First-principles data

At the hybrid DFT (HSE06) level, AuPd₅ (space group P4/mmm) shows a calculated electronic band gap of 0.00 eV. According to hybrid DFT (HSE06), the (100) SnZr₂ surface (space group P4/nmm) (4.1 Å thick layer) has a calculated electronic band gap of 0.00 eV. At the hybrid DFT (HSE06) level, the (101) Ga₄Ba₉ surface (space group I4/m) (10.4 Å thick layer) shows a calculated electronic band gap of 0.00 eV. At the DFT-LDA level, InSb (space group P4/nmm) shows a calculated electronic band gap of 0.00 eV. In the lab, InSb (zinc blende, F-43m) shows a band gap of 0.17 eV (300 K, FTIR transmittance). At the hybrid DFT (HSE06) level, a slab model of the (110) surface of Al₅Ni (approximately 8 Å thick, with Cu on the outermost Al sites) shows a calculated electronic band gap of 0.00 eV. According to DFT-LDA, ZrSnTe10 (space group Amm2) has a calculated electronic band gap of 0.00 eV. At the DFT-LDA level, InBr₃ (space group C2/m) shows a calculated electronic band gap of 2.38 eV. At the hybrid DFT (HSE06) level, Cu₂Sr₃Ba (space group C2/m) shows a calculated electronic band gap of 0.00 eV.